First-principles data

HgRbCsGeSe4 (I222) was studied in PBEsol, where its incompressibility equals 21 GPa. Cu2MgO4 (Pmna) was studied in PBEsol+U, where its volume equals 10.2 A^3/atom. Within HSE06, SnSrBaS4 (Ama2) is found to have a crystal density of 3.843 g/cm³, a mean nearest-neighbour distance of 2.576 angstrom, a lattice constant a of 9.916 angstrom, a cell length b of 10.71 angstrom, a c-axis length of 7.681 angstrom and an average distance from Sr to its 7 nearest neighbors of 3.155 angstrom. Within HSE06, Sr2Sb2O5 (C2/m) (remark: without LO-TO splitting) is found to have a highest phonon wavenumber at q = 0 (without LO–TO splitting) of 669 cm-1. Zn2MgCl6 (C2/m) (with the lattice vectors of MgCd2Cl6) was studied in HSE06+D3(BJ), where its calculated Eg equals 5.34 eV. AlGaZn2Ca (Imm2) (with the lattice vectors of LaZn2GaAl) was studied in WC, where its density of states within about 0.2 eV of the Fermi energy equals 0.329 states/eV per atom. CoZn3N (P4/mmm) was studied in SCAN+rVV10, where its total magnetic moment per atom equals 0.17 μB/atom. Cu2PtTi (P4/mmm) was studied in SevenNet-l3i5 (machine-learned potential), where its formation enthalpy equals -0.34 eV atom⁻¹. Cd4HgSTe4 (R3m) was studied in PBEsol+D3 (remark: doubtful: the gap is so narrow that the bands may be crossed or inverted), where its calculated Eg equals 0.02 eV. Within SevenNet-0 (machine-learned potential), TlHSnF6 (P1) is found to have a lowest zone-center optical phonon frequency (negative if imaginary) of 33.43 cm-1. C49 ZrSi2 was studied in MS-PBEl, where its density of states within about 0.2 eV of the Fermi energy equals 0.235 states/eV per atom. Rh5Mg (R32) (at a pressure of 3 GPa) was studied in HSE06, where its lowest zone-center optical phonon frequency (negative if imaginary) equals 49.32 cm-1. As2S2Se (R3m) was studied in rev-vdW-DF2 (remark: doubtful: two programs disagree under rev-vdW-DF2), where its harmonic mean of the directional hole effective masses equals 0.618 mₑ. Within SevenNet-l3i5 (machine-learned potential), Al2Ru3Si (Cmmm) is found to have an incompressibility of 226 GPa. Within HSE06, WMoSc2Mg2O8 (C2/m) (at a pressure of 15 GPa) (remark: not the ground state) is found to have a calculated minimum vertical band gap of 1.485 eV and a max. atomic spin moment ms of 1.520 Bohr magnetons. Within r2SCAN, Cu4Ru (R-3m) is found to have a lowest zone-center optical phonon frequency (negative if imaginary) of 68.36 cm-1. InAl3As4 (Pmm2) was studied in r2SCAN+D3(BJ)-ATM, where its volume equals 23.9 A^3/atom. AuNiTi4 (P4/mmm) was studied in PBEsol+SOC, where its density of states within about 0.2 eV of the Fermi energy equals 0.710 states/eV per atom. Within HSE06, CdZnBa2 (P4/mmm) is found to have a calculated Eg of 0.00 eV. Within PBEsol, C15 Cr2Ti (ε_[111] = +0.5%, uniaxial) is found to have a lowest zone-center optical phonon frequency (negative if imaginary) of 234.1 cm-1. Within LDA+SOC, BaMg3 (Pmmm) (remark: doubtful) is found to have a Fermi velocity averaged over the Fermi surface of 4.400 10⁵ m/s. In experiments on unstrained FeNi (P4/mmm), the volume is 11.49 Å³/atom (diffraction). tetrataenite (FeNi) (+1% biaxial strain parallel to (110)) was studied in EAM (force field), where its volume equals 10.4 A^3/atom. In the lab, CdK4As2 (R-3m) at ambient pressure shows a = 5.797, c = 27.724 Å (diffraction). CdK4As2 (R-3m) (at a pressure of 4 GPa) was studied in r2SCAN, where its lattice constant a equals 5.440 angstrom, its c-axis length equals 26.56 angstrom, its crystal density equals 3.063 g/cm³, its mean nearest-neighbour distance equals 2.869 angstrom, its smallest first-neighbour distance of cadmium equals 2.435 angstrom and its d_max from Cd to its first coordination shell equals 2.435 angstrom. Within PET-MAD-S 1.6 (machine-learned potential), WNaCs2F6 (Fm-3m) is found to have a formation enthalpy of -2.64 eV atom⁻¹.